rocksalt TaC by r²SCAN -> mean linear thermal expansion coefficient at 300 K within the full quasi-harmonic approximation (r2SCAN) 6.2 ppm/K, fraction of the positive contribution to thermal expansion canceled by modes with negative Grüneisen parameters at 300 K (r2SCAN) 0.00 % [lab value: linear thermal expansion coefficient = 6.29 10⁻⁶/K (293 to 1373 K)]
ScZr3BN3 [Pm-3m] by r²SCAN -> heat of formation -1.73 eV per atom
Zn2SiO4 [Pbca], Ga on Si's site by the study of a defect (r²SCAN, against HSE06's band edges, with one trapped carrier's self-interaction removed) -> E_form (mid-gap Fermi level, growth conditions favoring the defect) 1.72 eV
tetragonal YZrRu2 [P4/mmm, no. 123], Cu as a dilute alloying solute by r²SCAN -> Cu solution enthalpy 0.15 eV, enthalpy of solution of Cu at saturation 0.46 eV, lattice volume change per dissolved copper atom 1.5 Å3, ΔH_sol(saturation) − ΔH_sol(elemental reference) 0.31 eV
tetragonal RbY(SeO4)2 [I-4, no. 82] by r²SCAN (remark: without LO-TO splitting) -> highest Γ-point phonon frequency 861 cm^-1
cubic NiCr2Se4 [Fd-3m, no. 227] by r²SCAN -> heat of formation -0.68 eV per atom
rhombohedral MnBe2Si(10-11) surface [R3m, no. 160] by r²SCAN -> E_surf 1.52 J/m^2
HfTiC2 [R-3m], start: r²SCAN by G0W0 from r²SCAN -> quasiparticle residue ZF at the Fermi surface in G₀W₀ starting from r2SCAN 0.71, G0W0 band narrowing at the Fermi level (r2SCAN starting point) -3 %, occupied band width W_occ (G0W0 starting from r²SCAN) 6.12 eV
tetragonal CuInGeS4 [I-4, no. 82] by HSE06+D3 -> cell volume per atom 21.4 Å³ per atom
Sc2W3O12 [Pbcn] by HSE -> cell volume per atom 18.6 Å³ per atom [lab value: volume = 18.15 Å³/atom (350 K, diffraction)]
Cu3Au-type MnNi3 by r²SCAN+rVV10 -> shear modulus G 104 GPa, Young's modulus 265 GPa
monoclinic Ca7TaSi4O17F [Pc, no. 7] by r²SCAN -> mass per unit volume 3.66 g/cm³, energy relative to the most stable decomposition products -11 meV per atom, atomisation energy per atom 6.38 eV per atom
tetragonal CdAs2 [I4_122, no. 98] by HSE06+D3 -> cell volume per atom 23.9 Å³ per atom
orthorhombic LiNdBi(013) surface [Pnma, no. 62] by r²SCAN+rVV10 -> E_surf 0.90 J/m^2
monoclinic FeNbTe2 [P2_1/c, no. 14], spin polarization neglected by r²SCAN+rVV10 -> mass per unit volume 7.45 g/cm³, atomisation energy per atom 4.37 eV per atom, density of states at the Fermi energy 1.112 per eV per atom
rhombohedral Y3BiO6 [R-3, no. 148], point defect Cu(i) by r²SCAN, against HSE06's band edges -> donor ionization energy ΔED from the conduction band edge 1.81 eV, energy of the defect's acceptor level (E_VBM = 0) 2.03 eV
skutterudite CoAs3 by DD-r²SCANH with spin-orbit coupling -> computed bandgap energy 0.36 eV [lab value: band gap = 0.25 eV (thermal gap, approximate)]
Sr3BiN [Pm-3m], (210) surface by r²SCAN -> E_surf 0.83 J/m^2
tetragonal NdFe2Si2 [I4/mmm, no. 139] by r²SCAN -> B0 121 GPa
orthorhombic ZnAlON [Pmn2_1, no. 31] by r²SCAN+rVV10 -> magnetization M 0.00 μB per atom
rhombohedral LiLaSe2 [R-3m, no. 166] by r²SCAN -> cell volume per atom 26.1 Å³ per atom
Pb3TiO6 [C2/m] by r²SCAN -> B0 150 GPa
monoclinic Bi2MnScO6 [C2/c, no. 15] by r²SCAN+U (remark: the magnetic order is undecided) -> magnetization M 0.00 μB per atom
tetragonal ZrTaN(110) surface [P4/nmm, no. 129] by r²SCAN (remark: on (110), next to Ta and Zr) -> adsorption energy ΔE_ads of H2 dissociated into neighboring fragments, calculated with r2SCAN -2.33 eV
orthorhombic NaFeSnO4(010) surface [Pmc2_1, no. 26] by r²SCAN+U -> E_surf 0.86 J/m^2
orthorhombic Y3C [Immm, no. 71] by r²SCAN+D4 -> magnetization M 0.00 μB per atom
tetragonal Tm2MgGe2 [P4/mbm, no. 127] by r²SCAN -> cell volume per atom 21.3 Å³ per atom
orthorhombic ScCuIn2(010) surface [Cmcm, no. 63], slab: large by BEEF-vdW, on RPBE's structures -> E_ads(H) from BEEF-vdW -0.02 eV, E_ads(S) from BEEF-vdW -2.06 eV, E_ads(H) − E_ads(S) (BEEF-vdW) 2.04 eV
cubic Ca3Pt2In [Fd-3m, no. 227] by r²SCAN -> heat of formation -0.73 eV per atom
orthorhombic NbRu6Ga5 [Cmmm, no. 65] by r²SCAN -> heat of formation -0.44 eV per atom
monoclinic Tl3Cu3Ta2S8(40-1) surface [C2, no. 5] by r²SCAN -> E_surf 0.21 J/m^2
cubic Y4Sb3(321) surface [I-43d, no. 220] by r²SCAN -> E_surf 1.01 J/m^2